Calculated properties

mTASK predicts that Cd3HgZn2Te6 (Cm) (+3% biaxial strain in the (100) plane) has a calculated band gap of 1.36 eV. HSE06 gives ordered Ga0.5Al0.5As (Pmm2) (same cell size and shape as GaAlP2) a calculated band gap of 1.82 eV. r²SCAN+rVV10 predicts that CoInSi (P21/m) has a calculated band gap of 0.00 eV. HSE06 gives Rb2PbCd2S4 (C2/m) a calculated band gap of 2.43 eV. PBEsol predicts that ordered Ga0.5Al0.5N (P3m1) has a calculated band gap of 2.82 eV. B3PW91 predicts that ordered Ba0.8Sr0.2Te (R-3m) (remark: doubtful: the k-mesh, or the interpolation on it, may be too coarse) has a calculated band gap of 2.74 eV. HSE06 gives cobalt phosphoselenide (CoPSe) (P213) a calculated band gap of 1.72 eV. PBEsol+DMFT gives Zr2CrIr (Cmmm) a calculated band gap of 0.00 eV. LDA predicts that wurtzite cadmium telluride (biaxially strained by +1.5% in the (11-20) plane) has a calculated band gap of 0.30 eV. In experiments on CdTe (P63mc), the band gap is 1.47 eV (film, UV-Vis absorption). HSE12+SOC gives ordered Ba0.25Sr0.25Ca0.5I2 (Immm) a calculated band gap of 4.64 eV. HSE06 predicts that Ga2Al2BP5 (R3m) (biaxially strained by +1% in the (10-10) plane) has a calculated band gap of 1.57 eV. r²SCAN+D4 gives ordered Mg0.5Zn0.5O (Pmn21) (biaxially strained by +1.6% in the (001) plane) a calculated band gap of 2.35 eV. Experiment gives Mg0.5Zn0.5O (alloy, P63mc) a band gap of 4.5 eV (film). N12-SX gives ordered In0.75Ga0.25P0.75As0.25 (Pm) a calculated band gap of 1.44 eV. r²SCAN+SOC gives LaCu2B2C (I4/mmm) (same cell size and shape as LaIr2B2C) a calculated band gap of 0.00 eV. HSE06 gives BaInBO3F2 (P63/m) a calculated band gap of 5.54 eV. AM05+U predicts that Sr2Au2MgO2Se2 (I4/mmm) (remark: doubtful: the gap is so narrow that the bands may be crossed or inverted) has a calculated band gap of 0.07 eV. BLYP predicts that Ti2RhPtGa2 (P-6m2) (biaxially strained by +1.6% in the (0001) plane) has a calculated band gap of 0.00 eV. RS-DDH gives zinc-blende gallium nitride ((110) biaxial strain, ε∥ = +3%, ε⊥ = 0) a calculated band gap of 2.42 eV. In the lab, unstrained GaN (zincblende, F-43m) shows a band gap of 3.28 eV. MGGAC gives BeZn3S2Se2 (Pm) a calculated band gap of 3.03 eV. PBEsol gives ordered In0.5Al1.5NAs (P3m1) (under +1.2% shear between [1-100] and [11-20]) a calculated band gap of 0.00 eV. r2SCAN predicts that Fr2GeCl4 (I4/mmm) has a calculated band gap of 1.84 eV. HSE06 gives NiAgAl4 (P4/mmm) a calculated band gap of 0.00 eV. HSE06 predicts that ordered TaSi0.75Ge0.25S (I-42m) has a calculated band gap of 0.00 eV. optB88-vdW gives ordered Mg0.5Cd0.5Se (P-4m2) a calculated band gap of 1.50 eV.